With MEAM (force field), we obtain for MnCoNi6 [P4/mmm] (+3% uniaxial strain along [001], other dimensions held) an E(ε) − E(0) of 7.581 meV/atom and a uniaxial stress (tension positive) of 7.089 GPa. With rev-vdW-DF2, we obtain for PtSeTe [P3m1] (-2.4% biaxial strain in the (10-10) plane) an electronic DOS in a window of about ±0.2 eV centered on the Fermi energy of 0.348 states/eV per atom, an E(ε) − E(0) of 9.666 meV/atom and an avg. in-plane stress (+ = tension) of -2.926 GPa. Calculations on L10 NiFe [P4/mmm] (at 1.5 GPa) with r2SCAN yield a net magnetization of 1.7 Bohr magnetons per atom. Measurements on Fe0.5Ni0.5 (alloy, Fm-3m) at ambient pressure find a saturation moment per atom of 1.65 μB (magnetisation). With RPBE, we obtain for YAgOS [I-4m2] (remark: doubtful: the gap is so narrow that the bands may be crossed or inverted) a calculated minimum direct band gap of 1.697 eV.